{"formula": "L10 TiGa", "xc": "PW91", "volume [Å³ per atom]": 15.8}
{"formula": "rock salt GeC", "sg": "No. 225", "case": "+3% biaxial strain in the (001) plane", "xc": "PBEsol", "density of states within about 0.2 eV of the Fermi level [states/eV per atom]": 0.439, "mean Fermi velocity [10⁵ m/s]": 6.891, "energy relative to the unstrained cell [meV/atom]": 17.41, "mean in-plane stress, positive in tension [GPa]": 9.123}
{"formula": "cubic strontium magnesium rhenium oxide Sr2MgReO6", "sg": "No. 225", "xc": "BLYP", "remark": "doubtful: the smearing may have much effect on the result", "net magnetic moment [μB per atom]": 0.08}
{"formula": "monoclinic magnesium manganese sulfide MgMnS2", "sg": "No. 8", "xc": "PBE+U", "remark": "not the ground state", "largest spin moment on one atom [μB]": 4.448}
{"formula": "HfZrS2Se2", "sg": "P3m1", "case": "+1.2% biaxial strain in the (0001) plane", "xc": "LDA+SOC", "volume [Å³ per atom]": 22.6}
{"formula": "tetragonal AlBN2", "sg": "No. 115", "case": "+2% biaxial strain in the (100) plane, other dimensions held", "xc": "PBEsol+D3", "remark": "doubtful", "hole mass (harmonic mean over directions) [m_e]": 0.725}
{"formula": "monoclinic HfO2", "case": "+1% biaxial strain in the (010) plane", "measured": "unstrained HfO2 (P21/c): band gap 5.9 eV", "xc": "HSE06@PBE", "calculated band gap [eV]": 5.88}
{"formula": "tetragonal perovskite RbTaO3", "xc": "LDA", "calculated smallest direct gap [eV]": 2.534}
{"formula": "D022 TaAl3", "case": "on the lattice of MoAl3", "measured": "unstrained TaAl3 (I4/mmm): band gap 0 eV (metallic, no gap)", "xc": "r2SCAN", "calculated band gap [eV]": 0.00}
{"formula": "rhombohedral magnesium zinc sulfide MgZn4S5", "sg": "No. 160", "case": "-1.5% biaxial strain in the (0001) plane", "xc": "PET-OMAD-S (machine-learned potential)", "volume [Å³ per atom]": 19.5}
{"formula": "TiTaW2", "sg": "P-3m1", "case": "+2% uniaxial strain along [11-20]", "xc": "EAM (force field)", "energy relative to the unstrained cell [meV/atom]": 5.580, "uniaxial stress, positive in tension [GPa]": 5.378}
{"formula": "trigonal Mg8S3Se3Te2", "sg": "No. 156", "xc": "LDA", "calculated band gap [eV]": 1.31}